formula & space group & system & method & CBM depth below vacuum [eV] & experiment \\
\hline
orthorhombic ZnSb & Pbca & (010) slab, 3.8 Å thin film & PBE & 3.6 & - \\
rock-salt SnSe & Fm-3m & (001) slab, 15.0 Å thin film & r2SCAN & 3.8 & SnSe (orthorhombic (GeS-type, Pnma)): electron affinity 4.03 eV ((100) face, photoemission plus optical absorption) \\
Al2GaP3 & - & thin (010)-oriented layer, roughly 12 Å in thickness, corresponding to a {110} face of the cubic parent & PBEsol & 4.4 & - \\
zinc-blende GaAs & - & (110) slab, 12.2 Å thin film & RPBE & 4.0 & electron affinity 4.07 eV (single crystal, (110) face, photoelectric threshold minus gap) \\
tetragonal ZnO & P42/mnm & (100) slab, 5.6 Å thin film & PBE & 3.8 & ZnO (P63mc): electron affinity 4.35 eV (approximate) \\
InGaSbBi & R3m & (11-20) surface, 9.1 Å film & LDA & 3.9 & - \\
trigonal AlIn2As3 & P3m1 & (11-20) slab, 6.4 Å thin film & PBE+D3(BJ) & 4.4 & - \\
CuPt-type In0.5Ga0.5P & - & (11-20) slab, 4.0 Å thin film & PBEsol+D3(BJ) & 3.7 & - \\
tetragonal BiMgK & P4/nmm & (100) slab, 7.3 Å thin film & PBEsol & 3.3 & - \\
tetragonal In3AsSb2 & I-4m2 & (100) slab, 9.0 Å thin film & r2SCAN & 3.9 & - \\
rhombohedral ordered Mg0.5Zn0.5S0.5Se0.5 & R3m & (11-20) slab, 6.0 Å thin film & PBE & 3.5 & - \\
rhombohedral ordered In0.5Ga0.5Sb0.5As0.5 & R3m & (11-20) slab, 4.3 Å thin film & vdW-DF2 & 3.8 & - \\